Simulation summary

With DFT-HSE06, we obtain for HfSnN2 (R3m, no. 160) a cell volume per atom of 16.2 Å³/atom.
Calculations on Na2ThP2 (P-3m1, no. 164) with DFT-r2SCAN yield a cell volume per atom of 24.6 Å³/atom.
With DFT-r2SCAN, we obtain for Hg5Zn3S8 (I-4m2, no. 119) a cell volume per atom of 23.4 Å³/atom.
Calculations on La4Cu2O5Se2 (P-4m2, no. 115) with DFT-r2SCAN yield a cell volume per atom of 18.3 Å³/atom.
With DFT-r2SCAN, we obtain for CsScSe2 (R3m, no. 160) a cell volume per atom of 29.3 Å³/atom.
Calculations on Ba2Mg2As2S (R-3m) with r2SCAN+rVV10 yield a cell volume per atom of 28.4 Å³/atom.
Calculations on LuHfTaN4 (P2_1/c, no. 14) with DFT-r2SCAN yield a cell volume per atom of 11.8 Å³/atom.
With r2SCANh, we obtain for CsMgSb (P4/nmm) a cell volume per atom of 36.5 Å³/atom.
With DFT-r2SCAN, we obtain for TiV2Mn2 (I4/mmm, no. 139) a cell volume per atom of 12.9 Å³/atom.
With DFT-r2SCAN, we obtain for Y2Hf5O13 (P1, no. 1) a cell volume per atom of 11.9 Å³/atom.
Calculations on ZnBeSe2 (Pmc2_1, no. 26) with DFT-r2SCAN yield a cell volume per atom of 19.9 Å³/atom.
With r2SCAN+rVV10, we obtain for CuBeGaSe3 (Cc, no. 9) a cell volume per atom of 20.0 Å³/atom.
Calculations on Cd2In2Se5 (R3m, no. 160) with r2SCAN+rVV10 yield a cell volume per atom of 27.6 Å³/atom.
With DFT-r2SCAN, we obtain for CoPd5Te4 (C2) a cell volume per atom of 21.0 Å³/atom.
With DFT-r2SCAN, we obtain for Na2Zn11S12 (P-4m2, no. 115) a cell volume per atom of 19.5 Å³/atom.
Calculations on NaSr2AsO4 (Pmn2_1, no. 31) with DFT-HSE06 yield a cell volume per atom of 15.7 Å³/atom.
Calculations on ZrSn3O8 (Pmmm, no. 47) with DFT-r2SCAN yield a cell volume per atom of 12.3 Å³/atom.
With DFT-r2SCAN, we obtain for Li2MgF4 (P4_122, no. 91) a cell volume per atom of 10.0 Å³/atom.
Calculations on NiAs-type magnesium sulphide (P6_3/mmc, no. 194) with DFT-HSE06 yield a cell volume per atom of 17.6 Å³/atom. Experimentally, MgS (Fm-3m) has a volume of 17.61 Å³/atom (diffraction).
Calculations on La6Rh5 (Pnnm, no. 58) with DFT-r2SCAN yield a cell volume per atom of 27.0 Å³/atom.
Calculations on RuRh (C2/m, no. 12) with DFT-r2SCAN yield a cell volume per atom of 13.6 Å³/atom.
With HSEsol, we obtain for Cu2Si7O15 (P2_1, no. 4) a cell volume per atom of 12.7 Å³/atom.
With DFT-r2SCAN, we obtain for ZnB6N6 (Cm) a cell volume per atom of 15.1 Å³/atom.
Calculations on Be2SiC2 (P4_2/nmc, no. 137) with r2SCAN+rVV10 yield a cell volume per atom of 8.2 Å³/atom.
Calculations on Cu6PtO8 (P-1) with r2SCAN+U yield a cell volume per atom of 10.7 Å³/atom.
Calculations on CsPrF4 (Pnma, no. 62) with r2SCAN+rVV10 yield a cell volume per atom of 17.3 Å³/atom.
With DFT-HSE06, we obtain for Ni6V2O9 (R-3, no. 148) a cell volume per atom of 9.6 Å³/atom.
With DFT-r2SCAN, we obtain for Hf2SiN4 (Fd-3m, no. 227) a cell volume per atom of 11.5 Å³/atom.
Calculations on Sr5Ca3Nb8Si4O28 (P1, no. 1) with DFT-r2SCAN yield a cell volume per atom of 13.2 Å³/atom.
Calculations on Cs4Ta2Ni3Zn2As7 (P-4m2) with r2SCAN+rVV10 yield a cell volume per atom of 25.9 Å³/atom.
With DFT-r2SCAN, we obtain for Ta4AgSe2 (I4/mmm, no. 139) a cell volume per atom of 18.4 Å³/atom.
Calculations on LiY7Ni7TiF40 (P1, no. 1) with DFT-HSE06 yield a cell volume per atom of 14.1 Å³/atom.